Simulation summary

vdW-DF2 run on Sr2AuN (11-20) in R-3m, rhombohedral, 3.8 Å thick film (remark: doubtful: it includes the strain energy of another functional's geometry) finished: specific surface energy = 0.51 J m-2
DFT-HSE06 run on Ga3AlNAs3 in Pm, monoclinic, neutral missing Ga atom (V(Ga)) (site 3 of 3), 32 atoms per supercell, pure elements as reference (remark: doubtful: it includes the strain energy of another functional's geometry) finished: formation enthalpy = 2.92 eV
DFT-HSE06 run on RuSn3Pb5 in Amm2, orthorhombic (remark: doubtful: the cell and its end members may not have kept one structure) finished: mixing energy relative to RuSn8 and RuPb8 in the P-62m structure = 17.22 meV atom⁻¹
DFT-PBEsol run on Fr2GeP2 in Ibam, orthorhombic, neutral interstitial Ge (Ge(i)), 30 atoms per supercell, pure elements as reference finished: formation enthalpy = 1.42 eV
DFT-PBEsol run on Ag3Al7 (110) in C2/m, monoclinic, 8.7 Å thick film finished: specific surface energy = 0.97 J m-2
DFT-PBEsol run on MgPbF6 in R-3, rhombohedral, In at the Pb position (In(Pb)), sublattice concentration 1/4 finished: substitutional energy = 0.75 eV
optB88-vdW run on SiS2 (010) in Pna2_1, orthorhombic, 11.6 Å thick film finished: calculated electronic band gap = 2.69 eV
DFT-PBEsol run on SrLa2, (110) thin film, thickness ≈ 8 Å, Eu substituted for the outermost Sr finished: spin polarization near the Fermi level = 13.68 %, maximum local spin moment = 7.149 Bohr magnetons
DFT-r2SCAN run on SrCaNI in P-6m2, hexagonal, neutral missing I atom (V(I)) (next to 6 Sr), 32-atom simulation cell finished: net spin magnetisation per cell = 1 Bohr magnetons, maximum local spin moment = 0.021 Bohr magnetons
r2SCAN+rVV10 run on V5S8 in C2/m, monoclinic finished: maximum local spin moment = 1.876 Bohr magnetons; vs observed: ordered moment 1.5 μB (for V, neutron diffraction)
DFT-PBEsol run on ordered In0.2Al0.8As0.8Sb0.2 in R3m, rhombohedral (remark: without LO-TO splitting) finished: highest Γ-point phonon frequency = 370 cm^-1
DFT-r2SCAN run on BaMnAl3 in Pm-3m, cubic finished: near-Fermi-level density of states (DOS, window half-width ≈ 0.4 eV) = 0.362 states/eV per atom, Hill-averaged shear modulus GH = 51.11 GPa, E_Hill = 123.5 GPa, elastic tensor component C11 = 193.2 GPa, elastic tensor component C12 = 9.37 GPa, elastic tensor component C44 = 33.75 GPa